## trigonal Ba3CaFe2O9 (No. 164)
HSE06 results
calculated band gap: 2.09 eV

## cubic Ag3PSe4 (No. 215)
PBEsol results
ΔH_f: -0.02 eV/atom

## trigonal As2Se3 (No. 164), +1.6% equibiaxial strain in (0001)
HSE06+D3 results
volume per atom: 23.7 Å3/atom
experiment: unstrained As2Se3 (P21/c): volume 25.62 Å³/atom (diffraction)

## rhombohedral PdPt2Sb2 (No. 166), uniaxially strained by -2% along [1-100]
r2SCAN results
volume per atom: 19.9 Å3/atom

## C15 TaCr2, +2% [111] uniaxial strain, lateral dimensions fixed
HSE06 results
lowest Γ-point phonon frequency excluding acoustic modes (imaginary reported as negative): 147.2 cm^-1

## SrAgSi3 (I4mm), on the lattice of SrAgGe3
r2SCAN results
DOS within ~0.2 eV of E_F: 0.250 states/eV per atom
Drude plasma energy ħω_p averaged over directions: 5.082 eV
free-carrier plasma energy in the ab plane: 6.022 eV
Drude plasma energy ħω_p along the c axis: 2.222 eV
bulk resistivity × MFP, directional mean: 18.85 10⁻¹⁶ Ω m²
ρ_0λ within the basal plane: 13.82 10⁻¹⁶ Ω m²

## monoclinic ordered LiAgSe0.75S0.25 (No. 8)
r2SCAN results
conduction-band effective mass: 0.24 m0

## monoclinic ordered In0.75Ga0.25Te0.5Se0.5 (No. 8)
HSE06+D3(BJ) results
directional harmonic mean hole mass ⟨1/m_h*⟩⁻¹: 0.234 m0
G_H: 16.89 GPa
VRH Young's modulus: 42.44 GPa
Poisson's ratio (Voigt–Reuss–Hill average): 0.257

## Zn4SeTe3 (Cmmm)
GAM results
volume per atom: 25.3 Å3/atom

## BaPt2Cu3 (P6/mmm)
PET-OMat-S (machine-learned potential) results
volume per atom: 18.4 Å3/atom

## tetragonal ordered TiIn0.5Al0.5 (No. 123)
HSEsol results
DOS within ~0.2 eV of E_F: 0.558 states/eV per atom
avg. Fermi velocity v_F: 4.161 10⁵ m/s

## monoclinic Ba2CN2BrCl (No. 8)
r2SCAN results
conduction-band effective mass: 0.47 m0

## HfTa3Nb2C3 (P3m1)
PET-OMat-S (machine-learned potential) results
lowest Γ-point phonon frequency excluding acoustic modes (imaginary reported as negative): 42.60 cm^-1

## tetragonal LiBiTi2O6 (No. 99)
r²SCAN+D3(BJ)-ATM results
remark: doubtful
conduction-band effective mass: 1.05 m0

## tetragonal TiCuGa2 (No. 123)
PET-OMAD-S (machine-learned potential) results
ΔH_f: -0.41 eV/atom

## rhombohedral LaAlO3, -4.5% (0001) biaxial strain, out-of-plane dimension fixed
SG4 results
remark: without LO-TO splitting
highest Γ-point phonon frequency: 816 cm^-1